* Ga3ScO6 (#8), under 4 GPa pressure: LDA theoretical band gap 2.56 eV
* PbCdSe2 (#160), under 2 GPa pressure: PET-MAD-S 1.6 (machine-learned potential) volume 32.0 Å³/atom
* Sn2AsI (#26), uniaxially strained by -0.8% along [001]: LDA density of states within about 0.2 eV of the Fermi level 0.220 states/eV per atom
* 9R-BaGeO3 (R-3m): MACE-MPA-0 (machine-learned potential) shear modulus (Hill average) 61.29 GPa, Young's modulus (Hill average) 153.3 GPa, energy relative to the P63/mmc structure -10.48 meV/atom, Poisson's ratio (Hill average) 0.250, longitudinal speed of sound in a polycrystal 5.420 km/s, transverse speed of sound in a polycrystal 3.128 km/s
* Pb4S3Te (#166): PET-OMAD-S (machine-learned potential) volume 27.5 Å³/atom
* W2Mo (#164): PET-MAD-S 1.6 (machine-learned potential) lowest optical phonon at the zone centre (negative if imaginary) 159.3 cm⁻¹
* PbSnSbBi (#160), under 1 GPa pressure: PBE density of states within about 0.2 eV of the Fermi level 0.542 states/eV per atom, mean Fermi velocity 7.041 10⁵ m/s
* silicon-III: PET-MAD-S 1.6 (machine-learned potential) lowest optical phonon at the zone centre (negative if imaginary) 176.4 cm⁻¹
* Pb4S2SeTe (#10), (001) biaxial strain, ε = -0.5%: PBE volume 29.7 Å³/atom
* niobium disulphide, 2D sheet, biaxial strain ε_∥ = +1%: PET-OMat-S (machine-learned potential) energy relative to the unstrained cell 2.657 meV/atom, mean in-plane stress, positive in tension 1.286 N/m
* Cd2Zn3S3Se2 (#160), uniaxially strained by +1.5% along [0001]: r2SCAN mean transverse strain -0.430 %
* Sn4SSe3 (#123): vdW-DF formation energy -0.53 eV/atom
* ZnB4Sn (#47), under 8 GPa pressure: rev-vdW-DF2 density of states within about 0.2 eV of the Fermi level 0.222 states/eV per atom
* HfNiSi (#216), -2.25% (001) biaxial strain, out-of-plane dimension fixed: PBE mean distance to the nearest neighbour 2.467 Å, shortest distance from Hf to its first shell of neighbours 2.467 Å, longest distance from Hf to its first shell of neighbours 2.467 Å
* AuGaSTe (R3m): LAK density of states within about 0.2 eV of the Fermi level 0.086 states/eV per atom
* Sn3GeO4 (Cm): r2SCAN+rVV10 lattice constant a 5.018 Å, lattice constant b 4.547 Å, lattice constant c 11.80 Å, density 6.077 g/cm³, mean distance to the nearest neighbour 2.059 Å, β of the conventional cell 91.12 °
* caesium telluride (#43): LDA volume 49.1 Å³/atom
* InAuSb2 (P3m1): PET-OMat-S (machine-learned potential) (remark: without LO-TO splitting) highest zone-center phonon frequency 162 cm-1
* zirconium cobalt hydride (#63), ISPIN = 1: PBEsol mean distance to the nearest neighbour 1.727 Å
* 3R-WS2 (R3m), -1.2% biaxial strain in the (0001) plane: PBE+D3(BJ) volume 17.1 Å³/atom; vs expt.: unstrained WS2 (R3m): volume = 17.74 Å³/atom (diffraction)
* TiSi3Ge4 (#215): PBE formation energy 0.24 eV/atom
* cubic potassium manganese trifluoride: TPSS (remark: doubtful: it includes the strain energy of another functional's geometry) formation energy -2.57 eV/atom
* LiCrRu2 (Fm-3m): PBE density of states within about 0.2 eV of the Fermi level 0.823 states/eV per atom, mean Fermi velocity 3.443 10⁵ m/s
* NbCoSn (F-43m), +1.5% biaxial strain in the (001) plane, other dimensions held: PBEsol theoretical band gap 0.96 eV